| formula | space group | case | theory | volume [Å³ per atom] | experiment |
|---|---|---|---|---|---|
| CsCl-type CaPd | - | - | BLYP | 23.2 | - |
| rhombohedral tungsten disulfide | - | biaxial ε∥ = +2.4%, (0001) plane | r2SCAN+D3(BJ) | 18.6 | unstrained WS2 (R3m): volume 17.74 Å³/atom (diffraction) |
| CsAlBiH | P3m1 | - | WC | 29.4 | - |
| AlPbO3 | P-31m | - | DFT-PBEsol | 15.0 | - |
| Rb3TlIn4Se4 | Cm | - | Hartree-Fock | 36.7 | - |
| Mo2SnPbO8 | P21 | - | GAM | 18.4 | - |
| SrNi2Ga3 | P6/mmm | - | PET-OMat-S (machine-learned potential) | 17.2 | - |
| TiPdCuIn | F-43m | - | r2SCAN+D3(BJ)-ATM+SOC | 15.5 | - |
| aluminum monoselenide (AlSe) | P63/mmc | - | DFT (LDA) | 19.9 | - |
| YZr2B6 | P6/mmm | - | DFT-PBEsol | 10.6 | - |
| MgSiPAs | I212121 | - | DFT (LDA) | 21.7 | - |
| Cd4MgSe2Te3 | Imm2 | - | DFT-HSE06 | 32.4 | - |
| chromium diboride (CrB2) | P63/mmc | - | PET-OMat-S (machine-learned potential) | 7.9 | CrB2 (P6/mmm): volume 7.82 Å³/atom (diffraction) |
| Ni5AuSn6 | R-3 | P = 12 GPa | DFT (LDA) | 16.1 | - |
| MgZrPdCu | F-43m | - | MS2 | 16.6 | - |
| Ba2Au3Ga | Pmm2 | - | BEEF-vdW | 29.7 | - |
| Li2GeSe3 | Imm2 | biaxial ε∥ = +1%, (001) plane | DFT-HSE06 | 23.8 | - |
| Pd7In | Fm-3m | - | mBEEF | 15.2 | - |
| Ba2SrInN | P4/mmm | - | MS-PBEl | 33.7 | - |
| CoPt2Ni | P2/m | -1.2% biaxial strain in the (001) plane | EAM (force field) | 12.6 | - |
| ScTiFe4 | F-43m | - | SevenNet-0 (machine-learned potential) | 13.5 | - |
| In2AlN3 | P-3m1 | -2.4% biaxial strain in the (0001) plane | CHGNet 0.3.0 (machine-learned potential) | 11.2 | - |
| TaRh2Al | P4/mmm | - | HISS | 14.1 | - |
| Hf2S2SeTe | P3m1 | - | BEEF-vdW | 27.0 | - |
| CGeSi4 | P3m1 | - | PET-OMAD-S (machine-learned potential) | 17.0 | - |
| ordered In0.75Ga0.25As | R3m | - | DFT-r2SCAN | 27.1 | - |
| La6Sb2Se3S | C2 | - | DFT-r2SCAN | 30.3 | - |
| ZnGa2SiAs2P2 | Fmm2 | - | SCAN+rVV10 | 20.6 | - |
| Zr5NbAu2 | P-4m2 | - | DFT-PBEsol | 19.7 | - |
| Bi4Se4I3Br | Cm | - | PET-OMat-S+D3(BJ) (machine-learned potential) | 33.9 | - |
| Sn6SiS8 | F-43m | - | rVV10 | 31.4 | - |
| ordered Ge0.25Si0.75 | R3m | - | GFN1-xTB (tight binding) | 22.5 | - |